First-principles data

With r2SCAN, we obtain for La3O4 in P63/mmc a formation energy of -3.5 eV/atom.
With r2SCAN, we obtain for monoclinic Sn6Ge in No. 4 a formation energy of 0.0 eV/atom.
With r2SCAN+rVV10, we obtain for orthorhombic Sc2Ag3Sb3 in No. 63 a formation energy of -0.5 eV/atom.
With HSE06+D3, we obtain for ScSn2SbS6 in Pmn21 a formation energy of -0.9 eV/atom.
Calculations on La2Y2Te7 in P-4m2 (no spin) with r2SCAN+rVV10 yield a formation energy of -1.6 eV/atom.
With r2SCAN+rVV10, we obtain for tetragonal ScAlP in No. 129 a formation energy of -1.1 eV/atom.
Calculations on Ta3C in P-1 with r2SCAN yield a formation energy of -0.5 eV/atom.
With r2SCAN, we obtain for TiCu3Si3 in P-1 a formation energy of -0.2 eV/atom.
Calculations on monoclinic FeSeF7 in No. 4 with r2SCAN+U+rVV10 yield a formation energy of -2.1 eV/atom.
With HSE06+D3, we obtain for C28H26O4N8S14 in P-1 a formation energy of 0.0 eV/atom.
Calculations on trigonal Hf3ZrCrFeAl6 in No. 156 with r2SCAN yield a formation energy of -0.4 eV/atom.
Calculations on triclinic AuScO in No. 2 with r2SCAN yield a formation energy of -2.3 eV/atom.
With r2SCAN+U+rVV10, we obtain for triclinic Bi2CoO5 in No. 2 a formation energy of -1.2 eV/atom.
When Ga2O (phase not stated) is measured, the formation enthalpy is -85 kcal/mol (298 K). With r2SCAN, we obtain for Ga2O in P21/c a formation energy of -1.1 eV/atom.
With r2SCAN, we obtain for monoclinic RbSr2AsI2 in No. 12 a formation energy of -1.6 eV/atom.
With r2SCAN+rVV10, we obtain for monoclinic chromium disulfide (CrS2) in No. 12 a formation energy of -0.9 eV/atom.
Calculations on monoclinic Li2Mn3Si3O10 in No. 15 with HSE06 yield a formation energy of -2.5 eV/atom.
With r2SCAN, we obtain for hexagonal Ba2GeO3 in No. 173 a formation energy of -2.4 eV/atom.
Calculations on hexagonal La2Be2GeAs in No. 186 with r2SCAN yield a formation energy of -0.9 eV/atom.
Calculations on orthorhombic NbMnAs in No. 62 with r2SCAN yield a formation energy of -0.5 eV/atom.
With r2SCAN, we obtain for trigonal Sr4S3 in No. 164 a formation energy of -2.1 eV/atom.
Calculations on Cu2Se3 in C2/m with r2SCAN+rVV10 yield a formation energy of -0.1 eV/atom.
With r2SCAN, we obtain for monoclinic PtAu2ZrO5 in No. 6 a formation energy of -1.3 eV/atom.
Calculations on orthorhombic Cs4PtAu2 in No. 62 with r2SCAN yield a formation energy of -0.2 eV/atom.
With r2SCAN+U, we obtain for monoclinic CoGaNbO6 in No. 7 a formation energy of -2.0 eV/atom.
With r2SCAN+rVV10, we obtain for monoclinic PtHfTeSe6 in No. 11 a formation energy of -0.7 eV/atom.
With HSE06+D3, we obtain for monoclinic GaTe2O4F3 in No. 7 a formation energy of -1.6 eV/atom.
With r2SCAN+rVV10, we obtain for orthorhombic CoNb8Si2Te8 in No. 49 a formation energy of -0.6 eV/atom.
With r2SCAN, we obtain for tetragonal VCu in No. 129 a formation energy of 0.0 eV/atom.
In experiments on CaGeO3 (P-1), the formation enthalpy is -1280 kJ/mol (298 K, thermochemical tables). With r2SCAN, we obtain for CaGeO3 in R-3c a formation energy of -2.5 eV/atom.
With r2SCAN+rVV10, we obtain for NiAuNO5 in P1 a formation energy of -0.5 eV/atom.
With r2SCAN, we obtain for orthorhombic MnAlSi in No. 62 a formation energy of -0.3 eV/atom.